β-KrF2, 2 GPa
functional: r²SCAN+rVV10
lattice parameter along the a axis: 4.375 Å
lattice constant c: 5.520 Å
density: 3.829 g cm⁻³
average nearest-neighbour interatomic distance: 1.891 Å
shortest bond length from Kr to its first coordination sphere: 1.891 Å
largest Kr–ligand distance in the first coordination shell: 1.891 Å
measured: KrF2 (P42/mnm) at ambient pressure: a = 4.585, c = 5.827 Å (193 K); KrF2 (solid) at ambient pressure: density 3.24 g/cm³

HgSrBaP2 [Cmc2_1, #36]
functional: HSE06 hybrid DFT
formation enthalpy: -0.97 eV/atom